Computed values

Task: estimate the HSE06@PBE result for Si2GeO6 (C222) (biaxial ε_∥ = -0.8%, (001) plane).
Answer: calculated E_g 6.4 eV

Task: estimate the rev-vdW-DF2 result for MoAlB MAB phase.
Answer: calculated E_g 0.0 eV
In the lab, it shows a band gap of 0 eV (a metal, no gap).

Q: What does LDA (VWN) give for TiN (biaxial ε_∥ = +1%, (110) plane)?
A: The calculated E_g is 0.0 eV.
As measured, unstrained TiN (rock-salt (B1), Fm-3m) has a band gap of 0 eV (a metal, no gap).

Task: estimate the DFT-HSE06 result for a sheet of GeSSe (in-plane strain: -1.6%, biaxial) (remark: doubtful: the step to a band edge, which was taken from another method's bands, may not hold here).
Answer: calculated E_g 0.5 eV